Computed values

| formula | symmetry | system | method | remark | result | experiment |
|---|---|---|---|---|---|---|
| scheelite calcium tungstate | - | substitutional Nb impurity at the W site (Nb_W), at the chemical potential limit most favorable to the defect | r2SCAN with HSE06 band edges | further charges may be stable | ΔEf(q = 0) with the Fermi energy at the VBM 1.68 eV; ΔEf(q = -1) with the Fermi energy at the VBM 3.15 eV | - |
| Fm-3m PbTe(100) covered by F-43m BP(100) | - | - | r2SCAN+rVV10 with HSE06 band edges | this method missed its lab check | conduction band step from PbTe to BP 1.41 eV | - |
| CrPt2Cu | P4/mmm, tetragonal | - | r2SCAN+SOC | - | local orbital moment on Pt for spin quantisation along the c axis 0.038 Bohr magnetons | - |
| K2Au2SnS4 | P-1, triclinic | substitutional Mn impurity at the Sn site (Mn_Sn), at the chemical potential limit most favorable to the defect | r2SCAN+rVV10 with HSE06 band edges | - | ΔHf (EF = E_VBM + Eg/2) 0.78 eV | - |
| I4_1/a CaWO4(001) covered by Pm-3m K3AuO(100) | - | - | r2SCAN+rVV10 with HSE06 band edges | - | valence band step from CaWO4 to K3AuO 2.55 eV; conduction band step from CaWO4 to K3AuO -1.62 eV | - |
| Bi2MgO4 | C2/m, monoclinic | antisite Bi on the Mg sublattice (Bi_Mg) | r2SCAN with HSE06 band edges | further charges may be stable | (+1/−3) level's depth below the conduction band minimum 0.18 eV | - |
| NiPd4Au | Pmmm, orthorhombic | - | r²SCAN | - | electric field gradient Vzz at Ni -2.39 ×10²¹ V/m²; asymmetry parameter of the electric field gradient at Ni 0.85; magnitude of e²qQ/h at the Ni site 9.38 MHz; highest ν_NQR(Ni) 5.22 MHz; electric field gradient Vzz at Au -2.70 ×10²¹ V/m²; asymmetry parameter of the electric field gradient at Au 0.62 | - |
| BaZnO2 | P3121 | interstitial Zn, in the growth that favours it most | r2SCAN with HSE06 band edges | further charges may be stable | ΔEf(q = +2) with the Fermi energy at the VBM -3.15 eV; ΔEf(q = 0) with the Fermi energy at the VBM 2.71 eV | - |
| IrIn5 | I4/mcm, tetragonal | - | r²SCAN | - | electric field gradient Vzz at Ir -1.77 ×10²¹ V/m²; asymmetry parameter of the electric field gradient at Ir 0.00; magnitude of e²qQ/h at the Ir site 34.9 MHz; highest ν_NQR(Ir) 17.5 MHz | - |
| rutile TiO2 | P42/mnm | Re on Ti's site | r2SCAN with HSE06 band edges | - | zero-phonon line for hole capture in charge state +2 1.93 eV; reorganization energy for hole capture by the q = +2 defect 0.84 eV; average phonon energy for hole capture in charge state +2 76 meV; Huang–Rhys factor S (lower bound, hole capture, q = +2) 11.1; classical barrier for nonradiative hole capture in charge state +2 0.35 eV; PL peak position for radiative hole capture by the +2 charge state 1.09 eV | - |
| Ba3Sr3Sb2N2 | P6_3/mmc, hexagonal | substitutional K impurity at the Ba site (K_Ba), at the chemical potential limit most favorable to the defect | r2SCAN+rVV10 with HSE06 band edges | - | ΔEf(q = 0) with the Fermi energy at the VBM 1.23 eV; ΔEf(q = -1) with the Fermi energy at the VBM 1.24 eV | - |
| La2O3 glass | - | interstitial Ni atom (Ni_i), mean value for the sites sampled | HSE | this method failed its lab check; a learned potential made the glass | (+3/+2) level relative to the valence band maximum 1.00 eV; (+3/+2) level's depth below the conduction band minimum 3.77 eV; (+2/+1) level relative to the valence band maximum 2.51 eV; (+2/+1) level's depth below the conduction band minimum 2.26 eV; (+1/0) level relative to the valence band maximum 3.47 eV; donor ionization energy (+1/0) 1.30 eV | - |
| TiRuRhGa | F-43m | holes | HSE06+SOC | - | thermoelectric power (TEP) at 300 K with doping of 1e+18 per cubic centimetre 40 μV K⁻¹; thermoelectric power (TEP) at 300 K with doping of 1e+19 per cubic centimetre 155 μV K⁻¹; thermoelectric power (TEP) at 300 K with doping of 1e+20 per cubic centimetre 64 μV K⁻¹ | - |
| strontium sulfate | P6_422, hexagonal | absolute temperature 600 K | r²SCAN | - | κL along c in a single 100 nm grain 2.2 W/(m·K) | - |
| MgNb4O10 | P1, triclinic | - | r²SCAN | - | per-axis rms displacement of Mg atoms from equilibrium at 298 K 0.076 Å; per-axis rms displacement of Nb atoms from equilibrium at 298 K 0.058 Å; per-axis rms displacement of O atoms from equilibrium at 298 K 0.077 Å | - |
| Sb2SeS2 | C2/m, monoclinic | - | HSE06+SOC | - | carrier concentration n = p in the undoped material at 600 K 1.4e+14 cm^-3 | - |
| Na2MgPaSe4 | P2/m, monoclinic | - | r2SCAN+rVV10 | - | electric field gradient Vzz at Mg 0.35 ×10²¹ V/m²; asymmetry parameter of the electric field gradient at Mg 0.73; magnitude of e²qQ/h at the Mg site 1.69 MHz; highest ν_NQR(Mg) 0.466 MHz | - |
| C16H12FeO2Se | P-1, triclinic | - | r2SCAN+rVV10 | - | average QTAIM charge of H 0.05 e | - |
| B11 TiAg | P4/nmm, tetragonal | - | PBE0 | - | formation energy -0.04 eV atom⁻¹ | formation enthalpy = -3.199 kJ/mol (powder, direct synthesis calorimetry) |
| MnCoP6 | C2/m | - | r2SCAN+SOC | - | magneto-crystalline anisotropy energy density K_MCA 0.13 MJ/m³; E_MAE 0.097 meV per magnetic atom | - |
| Cu3GeO2(PO4)2 | P2_1/m, monoclinic | absolute temperature 600 K | r²SCAN | - | κL along a 1.7 W/(m·K); lattice thermal conductivity κl in the b direction 1.7 W/(m·K); c-axis phonon thermal conductivity kph 1.3 W/(m·K) | - |
| TiPt7Ge2 | I4/mmm | - | r²SCAN | - | electric field gradient Vzz at Ge -0.21 ×10²¹ V/m² | - |
| BaIrAl6 | P4/mmm, tetragonal | - | r²SCAN | - | electric field gradient Vzz at Ir 7.72 ×10²¹ V/m²; asymmetry parameter of the electric field gradient at Ir 0.00 | - |
| BaY2ZnO5 | Pnma, orthorhombic | - | r²SCAN | - | e⁻ polaron eff. mass 2.4 mₑ; effective mass of the hole polaron 2.9 mₑ | - |